When Cu3CoHf4 (Pmm2, orthorhombic) is calculated with PET-OMat-S (machine-learned potential), the lowest optical phonon at the zone centre (negative if imaginary) is 45.62 cm⁻¹. We ran PBEsol on zinc metavanadate (Amm2, orthorhombic) and found that its lowest optical phonon at the zone centre (negative if imaginary) is 45.59 cm⁻¹, its mean electronic relative permittivity is 4.138 and its long-wavelength refractive index (mean over directions) is 2.034. We ran PBEsol on AlNi2V (P4/mmm, tetragonal) and found that its lowest optical phonon at the zone centre (negative if imaginary) is 168.0 cm⁻¹. We ran MACE-MPA-0 (machine-learned potential) on CuAg5O2Te (P4/mmm, tetragonal) and found that its lowest optical phonon at the zone centre (negative if imaginary) is 14.95 cm⁻¹. When ZnWSi2 (I-4m2, tetragonal) is calculated with r²SCAN, the lowest optical phonon at the zone centre (negative if imaginary) is 121.6 cm⁻¹. We ran PBEsol on YbMn2Pb2 (I4/mmm) (remark: not the ground state) and found that its lowest optical phonon at the zone centre (negative if imaginary) is 47.80 cm⁻¹. We ran PBEsol on ScRh4In3 (R-3m) and found that its lowest optical phonon at the zone centre (negative if imaginary) is 95.51 cm⁻¹. We ran PET-OMat-S (machine-learned potential) on Mg5Ti3 (Pmmm, orthorhombic) and found that its lowest optical phonon at the zone centre (negative if imaginary) is 128.6 cm⁻¹. We ran PET-OMat-S (machine-learned potential) on Cr4Ta5 (I4/mmm, tetragonal) and found that its lowest optical phonon at the zone centre (negative if imaginary) is 86.47 cm⁻¹. When ordered Mg0.5Cd0.25Zn0.25Te (Pm, monoclinic) is calculated with SevenNet-l3i5 (machine-learned potential), the lowest optical phonon at the zone centre (negative if imaginary) is 28.52 cm⁻¹. When PtAg2I3Br (Amm2, orthorhombic) is calculated with LDA, the lowest optical phonon at the zone centre (negative if imaginary) is -63.86 cm⁻¹. We ran HSEsol on Ni2TaCd (P4/mmm, tetragonal) and found that its lowest optical phonon at the zone centre (negative if imaginary) is 91.03 cm⁻¹. When Fe2Ba2CuN3 (C2/c, monoclinic) is calculated with MACE-MPA-0 (machine-learned potential), the lowest optical phonon at the zone centre (negative if imaginary) is 69.43 cm⁻¹. We ran PBEsol on AuCdAlTe3 (Cm) and found that its lowest optical phonon at the zone centre (negative if imaginary) is 22.90 cm⁻¹. We ran MACE-MPA-0 (machine-learned potential) on W2Pd2AgAu (Imma) and found that its lowest optical phonon at the zone centre (negative if imaginary) is -33.16 cm⁻¹. We ran MACE-MPA-0 (machine-learned potential) on NbErPb2O6 (Fm-3m, cubic) and found that its lowest optical phonon at the zone centre (negative if imaginary) is -185.9 cm⁻¹. We ran HSE06 on ZnPt2Si2 (C2/m, monoclinic) and found that its lowest optical phonon at the zone centre (negative if imaginary) is 63.81 cm⁻¹. When C6H6N2O2 (Pna2_1, orthorhombic) (at 4 gigapascals) is calculated with HSE06+D3, the lowest optical phonon at the zone centre (negative if imaginary) is 34.58 cm⁻¹. When TiPb4Ba2O8 (I4/mmm, tetragonal) is calculated with MACE-MPA-0 (machine-learned potential), the lowest optical phonon at the zone centre (negative if imaginary) is -215.4 cm⁻¹. When ZnHg5S4TeSe (Pm, monoclinic) is calculated with PET-MAD-S 1.6 (machine-learned potential), the lowest optical phonon at the zone centre (negative if imaginary) is 19.91 cm⁻¹. We ran MACE-MPA-0 (machine-learned potential) on Al2Ga2B3As7 (R3m, rhombohedral) and found that its lowest optical phonon at the zone centre (negative if imaginary) is 34.38 cm⁻¹. We ran SevenNet-l3i5 (machine-learned potential) on La4N2O3 (C2/m) and found that its lowest optical phonon at the zone centre (negative if imaginary) is 57.94 cm⁻¹. When MoNb (C2/m, monoclinic) is calculated with PET-OMAD-S (machine-learned potential), the lowest optical phonon at the zone centre (negative if imaginary) is 167.5 cm⁻¹. We ran PBEsol on strontium lanthanum gallate (I4mm, tetragonal) and found that its lowest optical phonon at the zone centre (negative if imaginary) is 91.48 cm⁻¹, its mean electronic relative permittivity is 4.610, its long-wavelength refractive index (mean over directions) is 2.147 and its birefringence (extraordinary less ordinary index) is 0.044. Experimentally, SrLaGaO4 (tetragonal K2NiF4 type, I4/mmm) has an electronic permittivity of 4.05 (single crystal, along c, 10 K, far-infrared reflectance). Experimentally, SrLaGaO4 (alloy, I4/mmm) has a refractive index of 2.053 (along c, ellipsometry at 488 nm).